formula; space group; case; measured; method; remark; result
cesium thallium chloride (Cs4TlCl5); I4; [100] axis strained uniaxially by -1.2%; -; HSE06; -; computed minimum direct energy gap 5.249 eV
Cs3RbAuI2Cl; Pm; -; -; r2SCAN; -; "minimum distance from I to its nearest neighbors 3.678 Å; maximum first-shell I–neighbour separation r_max 3.898 Å"
intermetallic Ti3Mn; Immm; at p = 6 GPa; -; HSE06; without LO-TO splitting; highest Γ-point phonon frequency 317 cm⁻¹
lithium gold sulfide (LiAuS); Cmcm; -; -; vdW-DF3-opt2; -; "polycrystalline transverse sound velocity 1.102 km s⁻¹; Debye temperature from elastic constants 136.9 K"
CNRb; Pmmn; -; -; PBEsol; -; "frequency of the lowest Γ-point optical mode (negative values denote imaginary frequencies) 37.60 cm⁻¹; direction-averaged optical dielectric constant 2.114; polarization-averaged long-wavelength refractive index 1.454"
potassium titanium ruthenium fluoride (K2TiRuF6); Fm-3m; -; -; r2SCAN; doubtful; "density 3.601 g/cm³; mean NN distance 2.207 Å; a-axis lattice constant 8.569 Å; average F-site bond length (2 nearest neighbors) 2.142 Å"
Pb3Sn2SeTe4; I4mm; -1.2% uniaxial strain along [100]; -; PET-OMAD-S (machine-learned potential); without LO-TO splitting; highest Γ-point phonon frequency 113 cm⁻¹
intermetallic Au3In4; Cmmm; -; -; PBEsol; -; DOS near E_F (about ±0.2 eV) 0.354 states/eV per atom
CdPb2SSe2; Imm2; -; -; r2SCAN; -; formation enthalpy -0.66 eV/atom
Na3PO4; I-42m; -; Na3PO4 (P-421c): formation enthalpy -1925 kJ/mol (298 K); SevenNet-0 (machine-learned potential); -; formation enthalpy -2.20 eV/atom
MgO3Si; R32; -; MgO3Si (R-3): highest zone-centre phonon 802 cm⁻¹ (powder, 293 K, Raman spectroscopy); PBEsol; without LO-TO splitting; highest Γ-point phonon frequency 817 cm⁻¹
tI16-B2CO; -; at p = 2.5 GPa; -; r2SCAN; -; low-frequency dielectric constant 12.7